First-principles data

zinc-blende BP (space group F-43m), -3.6% uniaxial strain along [001], other dimensions held by hybrid DFT (HSE06) => computed lowest direct band-gap energy E$_{dir}$ 4.021 eV [measured: BP (F-43m): smallest direct gap 4.25 eV (film, photo- and electroreflectance)]
HV$_2$ (space group No. 141) by hybrid DFT (HSE06) => computed band-gap energy 0.00 eV [measured: VH0.5 (alloy): band gap 0 eV (a metal, no gap)]
As$_2$BaHgSr (space group No. 36) by PET-OMat-S (machine-learned potential) => bulk modulus B$_0$ 36 GPa
ZrPd3Au2 (space group Cmmm), +2% biaxial strain in the (001) plane, other dimensions held by MACE-MPA-0 (machine-learned potential) (remark: without LO-TO splitting) => highest phonon wavenumber at q = 0 (without LO–TO splitting) 162 cm^-1
CaK$_2$S$_4$Sn (space group No. 10) by r2SCAN+D3(BJ)-ATM => average volume per atom 24.8 Å³ per atom
Ru4GeSi3 (space group R3) by BEEF-vdW => C$_{33}$ 357.5 GPa, C$_{44}$ 89.10 GPa, Poisson's ratio (Hill) 0.287, longitudinal sound speed in the polycrystalline material 6.163 km s⁻¹, polycrystalline shear wave velocity 3.367 km s⁻¹, Debye temperature from elastic wave velocities 467.8 K
Ca$_2$SiTe$_4$ (space group No. 121) by DFT (PBEsol) => average volume per atom 39.0 Å³ per atom
MgCd2Zn3Te6 (space group P3m1) by DFT (r2SCAN) (remark: without LO-TO splitting) => highest phonon wavenumber at q = 0 (without LO–TO splitting) 279 cm^-1